Calculated properties

In2Ga2AlP5 (Cm), Hf substituting for In (site 1 of 2), 1 in 6 by PBE → theoretical widest gap in the density of states around EF 0.894 eV, theoretical highest occupied to lowest unoccupied eigenvalue gap 0.000 eV
monoclinic Ge1 S2 (C2/m, no. 12), Ge-site Bi (BiGe), substitution level 1/12 by rSCAN → theoretical widest gap in the density of states around EF 1.291 eV, theoretical highest occupied to lowest unoccupied eigenvalue gap 0.384 eV; vs lab value: undoped Ge1 S2 (phase not stated): band gap 3.4 eV
monoclinic Mg1 N4 Si2 Zn1 (P21, no. 4), neutral missing N atom (VN) (site 4 of 4), 32-atom supercell by r2SCAN+D4 → theoretical widest gap in the density of states around EF 1.763 eV, theoretical highest occupied to lowest unoccupied eigenvalue gap 1.005 eV
trigonal Al1 Cu2 Ga1 O4 (P-3m1, no. 164), neutral missing O atom (VO) (next to 1 Cu and 3 Ga), 32-atom supercell by PBEsol → theoretical widest gap in the density of states around EF 1.682 eV, theoretical highest occupied to lowest unoccupied eigenvalue gap 1.682 eV; vs lab value: undoped CuAl0.5Ga0.5O2 (alloy, R-3m): band gap 2.84 eV (optical absorption)